{"compound": "AlGa5P3As3", "space_group": "No. 25", "system": "-1% [001] uniaxial strain", "method": "HSE06@PBE", "computed band gap [eV]": 1.9}
{"compound": "ZnCd3Te4", "space_group": "P-43m", "system": "-3.6% uniaxial strain along [110]", "method": "LDA", "remark": "without LO-TO splitting", "top optical phonon [cm⁻¹]": 182}
{"compound": "Sb2B3N5", "space_group": "Fmm2", "method": "GGA-PBE", "density of states within about 0.2 eV of the Fermi level [states/eV per atom]": 0.281}
{"compound": "Cd3SeTe2", "space_group": "No. 156", "system": "6 GPa", "method": "GW (G₀W₀@PBE)", "computed band gap [eV]": 1.1}
{"compound": "ordered GeS0.5Se0.5", "system": "2D form, in-plane ε_xx = ε_yy = +0.5%", "method": "GGA-PBEsol", "ionization potential [eV]": 4.5}
{"compound": "Al2YLuO6", "space_group": "No. 44", "method": "MACE-MPA-0 (machine-learned potential)", "energy of formation [eV per atom]": -3.5}
{"compound": "Ge2N2O", "space_group": "Cmc21", "method": "HSE", "computed smallest direct gap [eV]": 4.131}
{"compound": "SnHfO4", "space_group": "No. 115", "method": "GW (G₀W₀@PBE)", "computed band gap [eV]": 2.8}
{"compound": "PbSi6C5Ge2", "space_group": "No. 160", "method": "PET-OMAD-S (machine-learned potential)", "energy of formation [eV per atom]": 0.4}
{"compound": "VSi", "space_group": "No. 65", "method": "PBEsol+SOC", "density of states within about 0.2 eV of the Fermi level [states/eV per atom]": 0.722}
{"compound": "anhydrous magnesium chloride", "space_group": "No. 136", "system": "biaxial ε_∥ = -2%, (001) plane", "method": "GGA-PBE", "hole mass (harmonic mean over directions) [m_e]": 1.481, "energy relative to the unstrained cell [meV/atom]": 3.446, "mean in-plane stress, positive in tension [GPa]": -1.246}
{"compound": "Cs2ReCl6", "space_group": "Fm-3m", "method": "GGA-PBEsol", "largest spin moment on one atom [μB]": 2.286}
{"compound": "PtRhCo2", "space_group": "No. 156", "method": "GGA-PBE", "net moment [μB per atom]": 1.1}
{"compound": "BiRbTe2", "space_group": "No. 194", "method": "GGA-PBE", "hole mass (harmonic mean over directions) [m_e]": 1.163, "shear modulus (Hill average) [GPa]": 13.87, "Young's modulus (Hill average) [GPa]": 34.98, "elastic constant C11 [GPa]": 41.98, "elastic constant C12 [GPa]": 15.54}
{"compound": "ordered PdGe0.4Si0.6", "space_group": "No. 12", "system": "4 GPa", "method": "r2SCAN+SOC", "remark": "doubtful: the average over energy may be far from the value at the Fermi level itself, and can even change the other way", "density of states within about 0.2 eV of the Fermi level [states/eV per atom]": 0.302}
{"compound": "Ta3CN2", "space_group": "No. 38", "system": "(010) biaxial strain, ε_∥ = +1.5%, ε_⊥ = 0", "method": "GGA-PBE", "remark": "doubtful: the average over energy may be far from the value at the Fermi level itself, and can even change the other way", "density of states within about 0.2 eV of the Fermi level [states/eV per atom]": 0.221}
{"compound": "Hg2CdTe3", "space_group": "No. 44", "method": "PBE0", "computed band gap [eV]": 1.0}
{"compound": "YAgSTe", "space_group": "Pmm2", "system": "+2% biaxial strain in the (001) plane", "method": "GW (G₀W₀@PBEsol)", "computed band gap [eV]": 0.8}
{"compound": "CaSr2O3", "space_group": "No. 164", "method": "GGA-PBE", "remark": "without LO-TO splitting", "top optical phonon [cm⁻¹]": 454}
{"compound": "InTi", "space_group": "No. 221", "method": "MACE-MPA-0 (machine-learned potential)", "energy relative to the CuPt type structure [meV/atom]": -17.94}
{"compound": "PbMgSe2", "space_group": "No. 99", "system": "2 GPa", "method": "r2SCAN+rVV10", "computed smallest direct gap [eV]": 0.764}
{"compound": "Cd5S2SeTe2", "space_group": "No. 119", "system": "-1.2% [001] uniaxial strain", "method": "GGA-PBE", "energy relative to the unstrained cell [meV/atom]": 0.330, "uniaxial stress, positive in tension [GPa]": -0.301}
{"compound": "Na3InO2", "space_group": "No. 47", "method": "SevenNet-l3i5 (machine-learned potential)", "elastic Debye temperature [K]": 308.4}
{"compound": "CdO", "space_group": "F-43m", "system": "-2% biaxial strain in the (110) plane", "method": "GGA-PBEsol", "energy relative to the unstrained cell [meV/atom]": 4.207, "mean in-plane stress, positive in tension [GPa]": -1.915}
{"compound": "Ag6InSn", "space_group": "P4/mmm", "system": "-1.5% biaxial strain in the (001) plane", "method": "PET-OMat-S (machine-learned potential)", "volume [Å³ per atom]": 19}
{"compound": "TaNbMo4", "space_group": "F-43m", "method": "WC", "computed band gap [eV]": 0.0}
{"compound": "copper(II) sulphide", "space_group": "No. 131", "system": "20 GPa", "method": "GGA-PBE", "mean Fermi velocity [10⁵ m/s]": 6.751}
{"compound": "KLaZr2O6", "space_group": "I-42m", "method": "r²SCAN", "lattice constant a [Å]": 5.746, "lattice constant c [Å]": 8.416, "density [g/cm³]": 5.455, "mean distance to the nearest neighbour [Å]": 2.203, "shortest distance from Zr to its first shell of neighbours [Å]": 2.099, "longest distance from Zr to its first shell of neighbours [Å]": 2.104}
{"compound": "Hg3B2Ge3C2", "space_group": "No. 187", "system": "constrained to the Zn3B2Ge3C2 lattice", "method": "GGA-PBEsol", "density of states within about 0.2 eV of the Fermi level [states/eV per atom]": 0.234}
{"compound": "zinc monoselenide", "space_group": "No. 186", "system": "constrained to the ZnS lattice", "method": "GGA-PBEsol", "computed band gap [eV]": 1.9, "experimental value": "ZnSe (F-43m): band gap 2.7 eV (p-type)"}
{"compound": "PdSi2", "space_group": "No. 140", "method": "GGA-PBEsol", "lowest optical phonon at the zone centre (negative if imaginary) [cm⁻¹]": 77.76}
{"compound": "PtS2", "space_group": "P-3m1", "method": "MACE-MPA-0+D3(BJ) (machine-learned potential)", "remark": "doubtful: it relaxed to a cell whose proportions differ from the given one's by over 8%", "volume [Å³ per atom]": 18, "experimental value": "volume 18.26 Å³/atom (diffraction)"}